Calculated properties

1. InSnBr3 [R3c]: HSE06 calculated band gap 3.6 eV
2. KBiW2O8 [C2/c]: HSE06 calculated band gap 3.9 eV
3. AgC6F5 [Cmcm]: DD-r2SCANH with spin-orbit coupling calculated band gap 5.5 eV
4. PtAsS [Pbcn]: HSE06+D3 calculated band gap 2.1 eV
5. CuIn31O32 [I4mm]: HSE06 calculated band gap 1.4 eV
6. La4Co3O9 [Pnma]: HSE06 calculated band gap 3.1 eV
7. La3ScO6 [R-3], no spin: r²SCAN calculated band gap 4.5 eV
8. rock-salt PbPo: optB86b-vdW (remark: without spin-orbit coupling) calculated band gap 0.4 eV
9. Hf7TiO16 [P-1], start: r²SCAN: GW (G₀W₀@r2SCAN) calculated band gap 5.1 eV
10. ZnCoSi2O6 [C2/c]: HSE06 calculated band gap 4.7 eV
11. Pb15SnO16 [Cm]: HSE06+D3 calculated band gap 2.5 eV
12. Cu8Cd3ZrSn4Te8Se8 [Imm2]: HSE06 calculated band gap 0.0 eV
13. α-P4S3 [Pnma]: HSE06 calculated band gap 3.4 eV
14. Ca8La8Fe8Sn7RuO48 [P1]: HSEsol calculated band gap 2.0 eV
15. DyZnPO [R-3m]: HSE06 (remark: 4f levels left out) calculated band gap 2.0 eV
16. La2Si3O9 [P63/m]: r²SCAN calculated band gap 4.9 eV
17. CsTbS2 [P6_3/mmc]: rev-vdW-DF2 (remark: 4f levels left out) calculated band gap 2.1 eV
18. ordered AgIn0.5Al0.5Se2 [I-4]: an optimally tuned hybrid with spin-orbit coupling calculated band gap 2.0 eV
19. tetragonal LaVO4: DD-RSH-CAM with spin-orbit coupling calculated band gap 6.2 eV; vs experimental value: LaVO4 (monoclinic monazite, P21/c): band gap = 3.5 eV (powder)
20. CuZn2AlS4 [I-42m]: HSE06 calculated band gap 3.1 eV
21. SrBi2Te4 [R-3m]: HSE06 with spin-orbit coupling calculated band gap 0.1 eV
22. anhydrite (CaSO4) [Cmcm]: HSE06 calculated band gap 8.1 eV
23. NaYO2 [R-3m]: DD-r2SCANH with spin-orbit coupling calculated band gap 7.6 eV
24. Cs8In2O7 [P2_1/c]: r²SCAN calculated band gap 2.5 eV